First-principles data

| Formula | Space group | System | Functional | Result | experiment |
|---|---|---|---|---|---|
| Ag₃MnS₄ | I4̄2m, tetragonal | - | DFT (PBEsol) | a-axis length 5.581 Å; lattice parameter c 10.58 Å; theoretical density 5.108 g cm⁻³; nearest-neighbor distance averaged over all atoms 2.252 Å; average distance d_avg from Ag to the 4 nearest atoms 2.472 Å | - |
| brownmillerite In₂O₅Sr₂ | - | under uniaxial strain of -1% in the [001] direction | DFT (r2SCAN) | a-axis length 15.92 Å; length of lattice vector b 6.080 Å; lattice parameter c 5.778 Å; theoretical density 5.759 g cm⁻³; nearest-neighbor distance averaged over all atoms 2.162 Å; shortest In nearest-neighbour distance 2.026 Å | In2O5Sr2 (Ima2): a = 15.84, b = 6.049, c = 5.81 Å (diffraction, on the paper's own axes) |